{"compound": "K2AgCl3", "space_group": "P-3m1, No. 164", "method": "DFT-r2SCAN", "calculated minimum direct band gap [eV]": 3.375}
{"compound": "Mg2Cd3HgTe6", "space_group": "Cm, No. 8", "system": "(100) biaxial strain, ε = +1%", "method": "DFT-PBE", "calculated minimum direct band gap [eV]": 0.747}
{"compound": "TlBiSe2", "space_group": "R-3m, No. 166", "method": "DFT-r2SCAN", "calculated minimum direct band gap [eV]": 0.461}
{"compound": "Cs2Ge2Br3I3", "space_group": "Pmmm", "method": "DFT-HSE06", "calculated minimum direct band gap [eV]": 1.097}
{"compound": "wurtzite SiC", "system": "from an initial WZ structure", "observed": "SiC (3C, F-43m): smallest direct gap = 6.0 eV (298 K)", "method": "DFT-PBE", "calculated minimum direct band gap [eV]": 3.927}
{"compound": "ordered AlSb0.25As0.75", "space_group": "P-43m, No. 215", "system": "(001) biaxial strain, ε = +1.5%", "method": "GW (G0W0 from PBE)", "calculated minimum direct band gap [eV]": 1.157}
{"compound": "NaAg2PS4", "space_group": "I-42m", "method": "GLLB-SC", "calculated minimum direct band gap [eV]": 3.665}
{"compound": "Cr2O3", "space_group": "R-3c, No. 167", "observed": "Cr2O3 (corundum, R-3c): smallest direct gap = 3.2 eV (film, 300 K, UV-Vis-IR absorption)", "method": "revPBE", "calculated minimum direct band gap [eV]": 1.688}
{"compound": "rock-salt PbTe", "observed": "smallest direct gap = 0.32 eV (rocksalt, 300 K, direct)", "method": "GW (G0W0 from PBEsol)", "calculated minimum direct band gap [eV]": 0.972}
{"compound": "rock-salt PbSe", "space_group": "Fm-3m", "system": "-1.6% uniaxial strain along [110]", "observed": "unstrained PbSe (rocksalt, Fm-3m): smallest direct gap = 0.29 eV (300 K)", "method": "mBJ", "calculated minimum direct band gap [eV]": 0.823}
{"compound": "Cs2SnBr2I4", "space_group": "Imm2, No. 44", "system": "[001] axis strained by +1.6%, remaining dimensions unchanged", "observed": "Cs2SnBr2I4 (alloy, Fm-3m): band gap = 1.4 eV (film, from diffuse reflectance spectra)", "method": "PW91", "calculated minimum direct band gap [eV]": 0.520}
{"compound": "defect chalcopyrite HgGa2S4", "space_group": "I-4, No. 82", "system": "-1% axial strain in the [001] direction", "observed": "unstrained HgGa2S4 (thiogallate, I-4): smallest direct gap = 2.84 eV (300 K, optical)", "method": "SCAN", "calculated minimum direct band gap [eV]": 2.085}
{"compound": "ordered Ge1.5Si1.5N4", "space_group": "P31c, No. 159", "method": "DFT-PBEsol", "calculated minimum direct band gap [eV]": 3.606}
{"compound": "ordered Zn0.5Cd0.5Ga0.5In1.5O4", "space_group": "R3m, No. 160", "method": "AM05", "calculated minimum direct band gap [eV]": 1.283}
{"compound": "ordered W0.5Mo0.5O3", "space_group": "P2_1, No. 4", "system": "(001) biaxial strain, ε = +2%", "method": "r²SCAN+rVV10", "calculated minimum direct band gap [eV]": 1.544}
{"compound": "In3Ga2AlP6", "space_group": "P3m1, No. 156", "system": "(0001) biaxial strain, ε = -2.4%", "method": "DFT-PBEsol", "calculated minimum direct band gap [eV]": 0.820}
{"compound": "ordered Ge0.5Si0.5O2", "space_group": "P2_1, No. 4", "system": "fixed SnSiO4 cell", "method": "HSE06@PBE", "calculated minimum direct band gap [eV]": 5.809}
{"compound": "α-CaF2", "observed": "smallest direct gap = 12.1 eV (far-UV reflectance)", "method": "DFT-PBEsol", "calculated minimum direct band gap [eV]": 7.189}
{"compound": "CsSnI2Br perovskite", "space_group": "P4/mmm", "observed": "CsSnI2Br (alloy, Pm-3m): band gap = 1.37 eV (film, optical absorption onset)", "method": "WC", "calculated minimum direct band gap [eV]": 0.298}
{"compound": "BaSn3O4", "system": "two-dimensional crystal", "method": "HSE06@PBE", "calculated minimum direct band gap [eV]": 2.566}
{"compound": "α-GeTe", "space_group": "R3m, No. 160", "system": "(11-20) biaxial strain, ε = -0.8%", "method": "HSE06@PBE", "calculated minimum direct band gap [eV]": 0.693}
{"compound": "MgZnO2", "space_group": "P3m1", "system": "+2% biaxial strain in the (10-10) plane", "observed": "MgZnO2 (alloy, P63mc): band gap = 4.5 eV (film)", "method": "DFT-PBE", "calculated minimum direct band gap [eV]": 1.587}
{"compound": "cubic perovskite PbTiO3", "system": "P = 4 GPa", "method": "DFT-PBEsol", "calculated minimum direct band gap [eV]": 1.553}
{"compound": "NaCuI2", "space_group": "R-3m", "method": "DFT-HSE06", "calculated minimum direct band gap [eV]": 3.117}
{"compound": "Ge2PBr", "system": "two-dimensional crystal, biaxially strained in plane by +1%", "method": "HSEsol", "calculated minimum direct band gap [eV]": 1.678}
{"compound": "ilmenite LiNbO3", "observed": "LiNbO3 (R3c): smallest direct gap = 4.0 eV (single crystal, 298 K, direct transition)", "method": "HSE06@PBE", "calculated minimum direct band gap [eV]": 5.935}
{"compound": "GaAlN2", "space_group": "P3m1", "method": "HSE06@PBE", "calculated minimum direct band gap [eV]": 4.218}
{"compound": "ordered Al0.5Ga0.5As", "space_group": "P3m1, No. 156", "method": "GW (G0W0 from PBE)", "calculated minimum direct band gap [eV]": 1.519}
{"compound": "diopside (CaMgSi2O6)", "system": "(001) biaxial strain, ε = +2%", "method": "HSE06@PBE", "calculated minimum direct band gap [eV]": 7.024}
{"compound": "beta-NaS", "space_group": "P6_3/mmc, No. 194", "system": "-0.5% axial strain in the [0001] direction", "method": "DFT-HSE06", "calculated minimum direct band gap [eV]": 2.391}
{"compound": "SnMgO2", "space_group": "P4mm", "system": "at 4 GPa", "method": "DFT-HSE06", "calculated minimum direct band gap [eV]": 2.274}
{"compound": "Ge6TeS2Se3", "space_group": "Cm, No. 8", "method": "HSE06@PBE", "calculated minimum direct band gap [eV]": 0.899}